| compound | space group | expt. | method | volume per atom [A^3/atom] |
|---|---|---|---|---|
| Cd6O8Sn | Fm-3m | - | r²SCAN | 13.7 |
| Y2SiSe | I41/amd | - | r2SCAN+rVV10 | 24.4 |
| La7O48RuSb8Ti8 | C2 | - | PBEsol | 12.9 |
| CeCoFe | Imma | - | r²SCAN | 15.9 |
| Cu6Mn9O20 | Cm | - | r2SCAN+U | 10.5 |
| CdAl2GeN4 | Pmn21 | - | r²SCAN | 11.7 |
| BiO4Sb | I41/a | BiO4Sb (C2/c): volume 12.86 Å³/atom (293 K, diffraction) | r²SCAN | 13.6 |
| Ir3Ti5 | P4/mmm | - | r²SCAN | 15.2 |
| MgNi2Sb2Ti | I-42d | - | r2SCAN+rVV10 | 17.4 |
| Mo9NiSi6 | I-42m | - | r²SCAN | 13.9 |
| strontianite (CO3Sr) | Pnma | volume 12.84 Å³/atom (diffraction) | r2SCAN+rVV10 | 12.7 |
| Sc2MoO6 | P42/mnm | - | r2SCAN+rVV10 | 11.6 |